In the lab, Ga0.5In0.5As (alloy, F-43m) shows a band gap of 0.72 eV (polycrystal, 300 K, direct, n = 5e16 to 2.5e18 cm-3, photoconductivity).
Task: estimate the r2SCAN0 result for CuAu-I ordered Ga<sub>0.5</sub>In<sub>0.5</sub>As in P-4m2 (+1% (001) biaxial strain, out-of-plane dimension fixed).
Answer: calculated band gap 1.46 eV

Measurements on ZnV2O6 (C2) find an optical gap of 2.09 eV (from a Tauc plot for an indirect gap, at an unstated temperature, by diffuse reflectance, on a powder).
Task: estimate the HSE06+D3(BJ) result for ZnV<sub>2</sub>O<sub>6</sub> in C2 (P = 20 GPa).
Answer: calculated band gap 3.37 eV

Task: estimate the HSE result for ordered Sc<sub>0.75</sub>Al<sub>0.25</sub>N in C2/m (-1.6% (001) biaxial strain).
Answer: calculated band gap 1.25 eV

In the lab, Mg5Hg3 (P63/mcm) shows a band gap of 0 eV (hP16 (Mn5Si3 type), a metal, no gap).
Q: What does GGA-PBE give for Mg5Hg3 in P63/mcm?
A: The calculated band gap is 0.00 eV.